ordered In0.5Ga1.5O3 (space group R3, rhombohedral)
functional: mBJ
remark: doubtful
hole effective mass mh* harmonically averaged over directions: 1.880 m_0

NiAs-type chromium antimonide, no spin
functional: DFT (PBEsol)
DOS within ~0.4 eV of EF: 1.303 states/eV per atom

GeAl2SnO6 (space group R3, rhombohedral)
functional: DFT (PBE)
electron effective mass m*: 0.68 m_0

AuLuSSe (space group R3m, rhombohedral)
functional: DFT (PBE)
ΔEf: -1.0 eV atom⁻¹

PtBi2 (platinum dibismuthide) (space group I4/mmm, tetragonal), +2% biaxial strain in the (001) plane
functional: PBE+D3(BJ)
mean atomic volume: 25 Å3/atom
experimental value: unstrained PtBi2 (Pa-3): volume 25.09 Å³/atom (diffraction)

zinc-blende aluminium phosphide (space group F-43m, cubic), -4.5% uniaxial strain along [110]
functional: HSEsol
computed electronic band gap: 1.8 eV
experimental value: unstrained AlP (zincblende, F-43m): band gap 2.45 eV (298 K, indirect)

rock-salt HgTe (space group Fm-3m)
functional: r2SCAN meta-GGA
remark: doubtful: it includes the strain energy of another functional's geometry
ΔEf: 0.0 eV atom⁻¹
experimental value: HgTe (F-43m): formation enthalpy -33.89 kJ/mol

LiNbO2S (space group Cc, monoclinic)
functional: DFT (PBE)
computed direct band gap: 1.002 eV

δ′-niobium mononitride (space group P63/mmc, hexagonal)
functional: DFT (PBE)
DOS within ~0.2 eV of EF: 0.317 states/eV per atom
ΔE relative to I41md: 124.9 meV per atom

Ba2AlTaO6 (barium aluminum tantalate) (space group Fm-3m, cubic)
functional: HSE06@PBE
computed electronic band gap: 5.5 eV

ordered Ge0.5Si0.5O2 (space group P21212, orthorhombic)
functional: DFT (PBEsol)
mean atomic volume: 8 Å3/atom

La2MnAl8 (space group P4/mmm, tetragonal)
functional: MACE-MPA-0 (machine-learned potential)
incompressibility: 72 GPa

Zn2Bi (space group P63/mmc, hexagonal)
functional: DFT (PBEsol)
mean atomic volume: 21 Å3/atom

rock-salt strontia (space group Fm-3m, cubic)
functional: DFT (PBEsol)
remark: without LO-TO splitting
highest phonon wavenumber at q = 0 (without LO–TO splitting): 209 1/cm
experimental value: highest zone-centre phonon 227 cm⁻¹ (infrared dielectric response)

NbOI2 (niobium oxide diiodide) (space group C2, monoclinic), -3% uniaxial strain along [001], other dimensions held
functional: MACE-MPA-0+D3(BJ) (machine-learned potential)
remark: without LO-TO splitting
highest phonon wavenumber at q = 0 (without LO–TO splitting): 468 1/cm
experimental value: unstrained NbOI2 (C2): highest zone-centre phonon 612 cm⁻¹ (Raman)

ordered Sc0.5In0.5N (space group Cm, monoclinic), -1.2% uniaxial strain along [100]
functional: DFT (PBEsol)
remark: doubtful
electron effective mass m*: 0.34 m_0

ZrMo3Fe3Si6 (space group Cmm2, orthorhombic), at 20 GPa
functional: DFT (PBEsol)
remark: not the ground state
net spin moment: 0.4 μ_B/atom

ordered GaSe0.625S0.375 (space group P3m1, trigonal), -4.5% biaxial strain in the (0001) plane
functional: HSE06@PBE
computed direct band gap: 2.854 eV

Zr3SiO8 (space group P-43m, cubic), +3.6% uniaxial strain along [110], other dimensions held
functional: GLLB-SC
computed electronic band gap: 6.6 eV

MgHgAl4O8 (space group F-43m, cubic)
functional: DFT (PBEsol)
lowest optical phonon frequency at Γ (imaginary shown as negative): 118.5 1/cm
direction-averaged optical dielectric constant: 3.735
directionally averaged long-wavelength refractive index: 1.933
birefringence Δn (ne − no): 0.000

hcp elemental silver
functional: GFN1-xTB (tight binding)
lowest optical phonon frequency at Γ (imaginary shown as negative): 65.74 1/cm

GaTe (gallium(II) telluride), freestanding sheet
functional: DFT (PBEsol)
EA: 3.8 eV

ZrSiC2 (space group P3m1, trigonal)
functional: DFT (PBEsol)
remark: doubtful: the gap is so narrow that the bands may be inverted
hole effective mass mh* harmonically averaged over directions: 0.231 m_0

Pb3ZrTi2O9 (space group Pm), +1.6% biaxial strain in the (010) plane
functional: DFT (PBE)
length of lattice vector a: 6.180 angstrom
b-axis length: 3.901 angstrom
c: 9.263 angstrom
ρ: 7.192 g cm⁻³
mean distance to the closest neighbouring atom: 2.023 angstrom
minimum first-shell distance around O: 1.735 angstrom